First-principles data

r2SCAN+D3(BJ) gives triclinic As$_{4}$SeO$_{7}$ [#2] (lattice parameters set to P$_{4}$SeO$_{7}$ values) a calculated energy gap of 2.10 eV.
BEEF-vdW predicts that monoclinic C$_{10}$H$_{9}$NO$_{2}$ [#4] has a calculated energy gap of 2.96 eV.
HSE gives trigonal Cu$_{2}$TeSe$_{6}$ [#162] (lattice parameters set to Pd$_{2}$TeSe$_{6}$ values) a calculated energy gap of 0.00 eV.
HSE predicts that orthorhombic VW$_{3}$O$_{8}$ [#44] has a calculated energy gap of 0.00 eV.
LDA predicts that monoclinic TaWMoS$_{6}$ [#8] (under biaxial strain of +1% in the (001) plane) has a calculated energy gap of 0.00 eV.
r²SCAN gives Hg2Be2SeTe3 [P3m1] (+1.6% biaxial strain in the (10-10) plane) a calculated energy gap of 0.00 eV.
HSE gives monoclinic manganese(II) bromide (MnBr$_{2}$) [#12] a calculated energy gap of 4.40 eV. In the lab, MnBr2 (P-3m1) shows a band gap of 5.1 eV (film, 2 layers, 1.7 K, scanning tunnelling spectroscopy).
HSE predicts that tetragonal WRh$_{2}$Al [#123] (under biaxial strain of -2% in the (100) plane) has a calculated energy gap of 0.00 eV.
HSE gives tetragonal Y$_{2}$NbVO$_{8}$ [#119] a calculated energy gap of 5.03 eV.
HSE predicts that monoclinic PbZnSeTe [#10] has a calculated energy gap of 0.00 eV.
HSE predicts that orthorhombic Ga$_{2}$BiSbO$_{8}$ [#71] has a calculated energy gap of 1.56 eV.
GGA-PBEsol gives orthorhombic Nb$_{3}$Mo$_{13}$ [#38] (P = 5 GPa) a calculated energy gap of 0.00 eV.
HSE gives monoclinic Mg$_{2}$ZrSnN$_{4}$ [#10] a calculated energy gap of 2.65 eV.
AM05 gives monoclinic CuAl$_{2}$S$_{3}$I [#8] (uniaxial [100] strain of +1.5%) a calculated energy gap of 1.60 eV.
HSE gives orthorhombic SrPtS$_{2}$O [#63] a calculated energy gap of 1.33 eV.
PBEsol+DMFT gives NbAs [I41md] (-2.25% uniaxial strain along [110]) a calculated energy gap of 0.00 eV. Experimentally, unstrained NbAs (I41md) has a band gap of 0 eV (a metal, no gap).